| Crystal | Space group | System | Theory | Result | experiment |
|---|---|---|---|---|---|
| monoclinic C₈H₇NO₂ | P2₁ | - | PET-MAD-S 1.6+D3(BJ) (machine-learned potential) | lowest zone-centre optic mode frequency (negative when imaginary) 48.91 cm⁻¹ | - |
| tetragonal Ag₂Pd₅Se | I4mm | - | PET-OMat-S (machine-learned potential) | lowest zone-centre optic mode frequency (negative when imaginary) 38.85 cm⁻¹ | - |
| trigonal FeLaN₂ | P3₁21 | - | MACE-MPA-0 (machine-learned potential) | lowest zone-centre optic mode frequency (negative when imaginary) 92.58 cm⁻¹ | - |
| orthorhombic Hg₅MgS₆ | C222 | - | BEEF-vdW | lowest zone-centre optic mode frequency (negative when imaginary) 17.53 cm⁻¹ | - |
| LiAlC | P63/mmc | - | PET-OMAD-S (machine-learned potential) | lowest zone-centre optic mode frequency (negative when imaginary) -89.02 cm⁻¹ | - |
| triclinic C₅H₅BrNO₄Re | P1̄ | at 2 GPa | rVV10 | lowest zone-centre optic mode frequency (negative when imaginary) 28.98 cm⁻¹ | - |
| tetragonal Pt₄Te | P4̄2₁c | - | PET-OMat-S (machine-learned potential) | lowest zone-centre optic mode frequency (negative when imaginary) -25.80 cm⁻¹ | - |
| Zr3Pd5 | P4/mmm | - | PET-OMAD-S (machine-learned potential) | lowest zone-centre optic mode frequency (negative when imaginary) 57.90 cm⁻¹ | - |
| tetragonal SnZn₂Au | P4/mmm | - | DFT (LDA) | lowest zone-centre optic mode frequency (negative when imaginary) 16.06 cm⁻¹ | - |
| RTP (TiRbPO₅) | - | at 10 GPa | DFT-PBEsol | lowest zone-centre optic mode frequency (negative when imaginary) 38.73 cm⁻¹; average high-frequency dielectric constant 3.869; directionally averaged long-wavelength refractive index 1.967 | TiRbPO5 (Pna21) at ambient pressure: refractive index 1.8889 (at 632.8 nm, greatest principal value) |
| rhombohedral Pb₄Mg₃S₃Se₄ | R3m | - | PET-OMAD-S (machine-learned potential) | lowest zone-centre optic mode frequency (negative when imaginary) 26.24 cm⁻¹ | - |
| triclinic C₅H₁₀N₁₀S₂ | P1̄ | - | r2SCAN+D3(BJ) | lowest zone-centre optic mode frequency (negative when imaginary) 28.53 cm⁻¹ | - |